First-principles data

## Ga7As3Bi4 (space group R3m)
PET-OMAD-S (machine-learned potential) results
E_f: 0.0 eV/atom

## IrCo2PtSi4 (space group Pmmm)
r2SCAN meta-GGA results
E_f: -0.2 eV/atom

## Pb4Si7C (space group P3m1)
PET-MAD-S 1.6 (machine-learned potential) results
elastic constant C11: 44.00 GPa
elastic constant C12: 82.86 GPa
elastic constant C13: 38.46 GPa
elastic constant C33: 125.4 GPa
elastic constant C44: 24.23 GPa

## Fe5Co3Ni6 (space group Cm)
PET-OMat-S (machine-learned potential) results
lowest zone-centre optic mode frequency (negative when imaginary): 69.55 cm⁻¹

## Ca2C3 (space group Pnnm)
DFT-LDA results
remark: doubtful: it includes the strain energy of another functional's geometry
E_f: -0.1 eV/atom

## Ga3Al5P7As (space group R3m), +1.5% biaxial strain in the (0001) plane
r2SCAN meta-GGA results
computed minimum direct band gap: 1.909 eV

## CdZn7O8 (space group P3m1), +2% biaxial strain in the (11-20) plane
HSE06 hybrid DFT results
lattice strain perpendicular to the (11-20) planes: -2.047 %

## LiIrPb2O6 (space group R3)
MACE-MPA-0 (machine-learned potential) results
remark: doubtful: it relaxed to a cell whose proportions differ from the given one's by over 8%
Hill-averaged shear modulus GH: 26.07 GPa
polycrystalline Young's modulus (Hill): 65.26 GPa
elastic constant C11: 129.7 GPa
elastic constant C12: 61.23 GPa
elastic constant C13: 21.81 GPa
elastic constant C33: 33.31 GPa

## C4H6O2 (space group P2_1/c), at 3 GPa
HSE06+D3 results
computed minimum direct band gap: 6.738 eV
directional harmonic mean hole mass ⟨1/mh*⟩⁻¹: 3.381 m_0

## U2Cu4Sb5 (space group I4/mmm)
PET-OMat-S (machine-learned potential) results
Hill-averaged shear modulus GH: 31.89 GPa
polycrystalline Young's modulus (Hill): 84.11 GPa
elastic constant C11: 127.8 GPa
elastic constant C12: 62.63 GPa
elastic constant C13: 56.26 GPa
elastic constant C33: 98.17 GPa

## Co3Al2 (space group R-3m), +1.6% uniaxial strain along [0001]
DFT (PBEsol) results
electronic DOS in a window of about ±0.2 eV centered on the Fermi energy: 1.108 states/eV per atom
spin polarization around the Fermi energy: -68.54 %
max. atomic spin moment ms: 0.918 μB
ΔE vs. the undeformed cell: 2.461 meV atom⁻¹
uniaxial stress (+ tensile, − compressive): 4.139 GPa

## Mn2Co3Pt4Ni3 (space group P2/m)
r2SCAN meta-GGA results
electronic DOS in a window of about ±0.4 eV centered on the Fermi energy: 0.847 states/eV per atom
spin polarization around the Fermi energy: -48.67 %
max. atomic spin moment ms: 3.705 μB

## SrAu2GeTe4 (space group I222)
r2SCAN meta-GGA results
remark: doubtful: it relaxed to a cell whose proportions differ from the given one's by over 8%
V/N: 33 Å3/atom

## MgZnSSe (space group Pm)
HSE06 hybrid DFT results
computed minimum direct band gap: 3.159 eV

## SbOBr (antimonyl bromide) (space group P4/nmm), +4.5% biaxial strain in the (001) plane, other dimensions held
rev-vdW-DF2 results
directional harmonic mean hole mass ⟨1/mh*⟩⁻¹: 0.987 m_0
ΔE vs. the undeformed cell: 40.04 meV atom⁻¹
average in-plane stress (σxx + σyy)/2 (tensile > 0): 6.459 GPa

## WSe2 (tungsten(IV) selenide) (space group P-6m2), +1.5% biaxial strain in the (0001) plane
GFN1-xTB (tight binding) results
remark: doubtful: it relaxed to a cell whose proportions differ from the given one's by over 8%
computed minimum direct band gap: 1.773 eV
observed: unstrained WSe2 (P63/mmc): smallest direct gap 1.62 eV (300 K, piezoreflectance)

## MnIr2Al3 (space group P4/mmm)
PBEsol+SOC results
electronic DOS in a window of about ±0.2 eV centered on the Fermi energy: 0.445 states/eV per atom
max. atomic spin moment ms: 1.597 μB
highest atom-resolved orbital moment mL in absolute value: 0.018 μB

## Ga2Al2PAs3 (space group P3m1), +1% uniaxial strain along [0001]
LC-ωPBE results
computed electronic band gap: 6.1 eV

## Pt2Cu3Al2 (space group R3m)
EAM (force field) results
remark: doubtful: it relaxed to a cell whose proportions differ from the given one's by over 8%; without LO-TO splitting
highest phonon wavenumber at q = 0 (without LO–TO splitting): 282 cm⁻¹

## HfWSiGe (space group P21/m)
PET-OMat-S (machine-learned potential) results
remark: doubtful: it relaxed to a cell whose proportions differ from the given one's by over 8%; without LO-TO splitting
highest phonon wavenumber at q = 0 (without LO–TO splitting): 427 cm⁻¹

## MgZr3O (space group Cmcm)
r2SCAN+rVV10 results
E_f: -1.2 eV/atom

## Pb2LaTaO6 (space group R-3)
vdW-DF-C09 results
remark: doubtful
directional harmonic mean hole mass ⟨1/mh*⟩⁻¹: 0.724 m_0

## KrF2 (krypton(II) fluoride) (space group Fm-3m), at 4 GPa
HSEsol+SOC results
remark: doubtful: a missing or small moment may come from starting with too little spin, or none
computed electronic band gap: 0.0 eV

## LiNbPt2 (space group P4/mmm)
PBEsol+DMFT results
maximum dynamically screened moment of a d shell in the paramagnetic state: 0.147 μB
largest equal-time local magnetic moment of any d shell: 1.724 μB
ratio of the quasiparticle effective mass to the band mass: 1.070